DFT results

With B3LYP, we obtain for AlAs (space group Pa-3) a calculated bandgap energy of 1.5 eV. Experiment gives AlAs (F-43m) a band gap of 2.16 eV (298 K).

With WC, we obtain for Nb7Fe6 (space group R-3m) a net spin moment of 0.4 μB/atom.

Calculations on GaAlNP (space group Pmc21) with LDA yield a hole eff. mass (directional harmonic avg.) of 0.390 m₀.

Calculations on AgTaO3 (space group R-3c) with PBEsol yield a bulk modulus B_0 of 197 GPa.

With PBEsol, we obtain for an isolated sheet of GeHfSiTe8Zr an IP of 4.6 eV.

With PBEsol, we obtain for an isolated sheet of GeSe (germanium(II) selenide) an electron affinity χ of 3.4 eV.

Calculations on AlGaInO6Sc (space group R3) (uniaxial strain ε = -1% along [0001]) with PBEsol yield a calculated minimum vertical band gap of 3.112 eV.

With MACE-MPA-0 (machine-learned potential), we obtain for Au2ZnSnTe4 (space group I-42m) (+2.25% shear strain between [110] and [001]) a strain energy of 0.675 meV/atom and a shear stress τ of 0.294 GPa.

With PBEsol, we obtain for P2RuTa (space group Pmm2) a formation energy per atom of -0.7 eV atom⁻¹.

Calculations on Ca2RuNbO6 (space group P4/mmm) with PBE (remark: doubtful) yield a spin polarization ratio near the Fermi energy of -48.52 %.

Calculations on B20 manganese monogermanide (-0.75% (001) biaxial strain) with PBEsol yield a calculated bandgap energy of 0.0 eV. Experiment gives unstrained MnGe (P213) a band gap of 0 eV (a metal, no gap).

With r2SCAN, we obtain for Mg3P2 (trimagnesium diphosphide) (space group P-3m1) a calculated bandgap energy of 1.6 eV. Experimentally, Mg3P2 (Ia-3) has a band gap of 1.6 eV (approximate value).

With RPBE, we obtain for an isolated sheet of BiSb3Se6 a calculated bandgap energy of 0.7 eV.

Calculations on AlBa2Se6Ta (space group P4/mmm) (under an applied pressure of 3 GPa) with SevenNet-0 (machine-learned potential) yield an atomic volume of 26 A^3/atom.

Calculations on tetragonal germanium oxide (uniaxial strain ε = -2% along [100]) with rigid-ion Morse (force field) yield an atomic volume of 9 A^3/atom. When unstrained GeO2 (P42/mnm) is measured, the volume is 9.20 Å³/atom (diffraction).

Calculations on HgInLi2 (space group Fm-3m) (under an applied pressure of 2 GPa) with r2SCAN (remark: doubtful) yield an average Fermi velocity of 13.53 10⁵ m/s.

With LDA, we obtain for an isolated sheet of MnCl3 (manganic chloride) (remark: doubtful) an electron work function of 6.6 eV.

With PBE, we obtain for NbW2 (space group Fmmm) (+2.4% (001) biaxial strain) a mean density of states in a window of roughly ±0.2 eV centred on E_F of 0.480 states/eV per atom, an average Fermi velocity of 7.299 10⁵ m/s, a strain energy of 21.61 meV/atom and an average in-plane stress (σ_xx + σ_yy)/2 (tensile > 0) of 8.360 GPa.

Calculations on NbS7SeTa3 (space group P3m1) (+3% (0001) biaxial strain) with LDA (remark: doubtful) yield a mean density of states in a window of roughly ±0.4 eV centred on E_F of 0.688 states/eV per atom.

With PBE, we obtain for Ba3O9TaTi2 (space group P4/mmm) (+2.25% shear, axes [100] and [001]) a strain energy of 2.141 meV/atom and a shear stress τ of 2.277 GPa.

With PET-OMat-S (machine-learned potential), we obtain for Co6Cu5Ru3 (space group P3m1) a wavenumber of the lowest-lying optical phonon at the Brillouin zone centre (negative if imaginary) of 27.06 1/cm.

With PW91, we obtain for ordered GaP0.5As0.5 (space group P-4m2) (+0.5% (100) biaxial strain) a hole eff. mass (directional harmonic avg.) of 0.102 m₀, a strain energy of 0.693 meV/atom and an average in-plane stress (σ_xx + σ_yy)/2 (tensile > 0) of 0.802 GPa.

Calculations on Co2Cu3 (space group R-3m) with EAM (force field) (remark: without LO-TO splitting) yield a highest optical phonon frequency at Γ of 283 1/cm.

With PBEsol, we obtain for CuNiRu2 (space group Cm) a formation energy per atom of 0.2 eV atom⁻¹.

Calculations on Ba2F6Mg (space group P-3m1) with PET-MAD-S 1.6 (machine-learned potential) yield a formation energy per atom of -3.9 eV atom⁻¹.

With PBEsol, we obtain for Al2BaO6Zr (space group P4/mmm) a formation energy per atom of -3.0 eV atom⁻¹.

With GLLB-SC, we obtain for B2InN3 (space group Fmm2) an effective mass of electrons of 0.66 m₀.

Calculations on double perovskite La2MgO6Ti (+2.25% shear, axes [010] and [100]) with PBEsol (remark: doubtful) yield a hole eff. mass (directional harmonic avg.) of 1.143 m₀.

Calculations on an isolated sheet of NbSe2 (niobium(IV) selenide) with PBEsol yield an electron work function of 5.6 eV.

Calculations on CdFeSe2 (space group Cm) with PBEsol yield a net spin moment of 0.0 μB/atom.

With PBEsol, we obtain for CuPb2Zr (space group P4/nmm) (+3.6% (001) biaxial strain) an atomic volume of 22 A^3/atom.

With r2SCAN+rVV10, we obtain for Pt3SSe7Ti (space group Pm) (uniaxial strain ε = +2.4% along [010]) a mean density of states in a window of roughly ±0.4 eV centred on E_F of 0.189 states/eV per atom.